r2SCAN gives LaIr3Be2 (P6/mmm) a heat of formation of -0.70 eV/atom.
r2SCAN predicts that NdSmO3 (Cmc21) has a D_calc of 7.37 g/cm^3 and an energy above the convex hull of competing phases of 28 meV per atom.
r2SCAN predicts that K₂Sr(O₂)₂ (P6̄m2) has a heat of formation of -1.29 eV/atom.
r2SCAN gives CaY₂Al₃Si₃ (P6̄2m) a D_calc of 3.41 g/cm^3, an energy above the convex hull of competing phases of 18 meV per atom, a crystal binding energy relative to isolated atoms of 4.48 eV/atom and a DOS at the Fermi level of 0.30 per eV per atom.
PBE gives Ba₃VTe₄Br (I4/mcm) a D_calc of 5.30 g/cm^3, a crystal binding energy relative to isolated atoms of 3.83 eV/atom and a DOS at the Fermi level of 0.10 per eV per atom.
r2SCANh predicts that MnCrO₄ (Pca2₁) has a heat of formation of -1.95 eV/atom.
r2SCAN+U predicts that K₄Fe₃F₁₂ (R3̄m) has a cell volume per atom of 14.0 Å3/atom. In the lab, it shows a volume of 14.18 Å³/atom (296 K, diffraction).
r2SCAN gives IrZnGe (P4/nmm) (no spin) a cell volume per atom of 15.9 Å3/atom.
r2SCAN+rVV10 predicts that NaNi₂AlO₆ (P2/c) has a D_calc of 3.90 g/cm^3, an energy above the convex hull of competing phases of 8 meV per atom and a crystal binding energy relative to isolated atoms of 4.93 eV/atom.
r2SCAN gives La₂Bi₂Ti₃O₁₂ (Imm2) a D_calc of 7.03 g/cm^3 and a crystal binding energy relative to isolated atoms of 6.18 eV/atom.
r2SCAN gives LiOCN (R3m) a D_calc of 1.89 g/cm^3, an energy above the convex hull of competing phases of 104 meV per atom and a crystal binding energy relative to isolated atoms of 5.28 eV/atom.
PBE gives UGeN (Cmcm) a net magnetization of 0.38 μ_B/atom.
r2SCAN gives NaPS₃ (Cc) a net magnetization of 0.00 μ_B/atom.
r2SCAN gives Mg2Ti2C (R-3m) (no spin) a bulk modulus B0 of 84 GPa.
LAK predicts that Sr₂CaP₂ (P3̄m1) has a cell volume per atom of 30.7 Å3/atom.
r2SCAN+rVV10 predicts that Cs4MnSeCl4 (P-4m2) has a D_calc of 4.13 g/cm^3, an energy above the convex hull of competing phases of 80 meV per atom and a crystal binding energy relative to isolated atoms of 3.43 eV/atom.
r2SCAN gives Ba₃SrCuO₅ (Cmcm) a heat of formation of -2.42 eV/atom.
r2SCAN gives ZrCo₄Pt (F4̄3m) a computed energy gap of 0.00 eV.
HSEsol gives Li₂CuP (P6₃/mmc) a net magnetization of 0.00 μ_B/atom.
HSE06 predicts that RbBi₂F₇ (C2/m) has a computed Eg^dir of 6.56 eV.
HSE06 gives Hg₄SeS₃ (Pm) a computed energy gap of 2.07 eV.
r2SCAN+U gives MoO(PO₄) (Cc) a Li insertion capacity of 125 mAh/g and an average voltage V_ave on Li uptake of 3.28 V.
PBE predicts that Pr2Co2SiC (Immm) has a cell volume per atom of 18.1 Å3/atom. In the lab, it shows a volume of 18.31 Å³/atom (296 K, diffraction).
r2SCAN+U gives CuMn₂F₆ (Pca2₁) a cell volume per atom of 11.4 Å3/atom.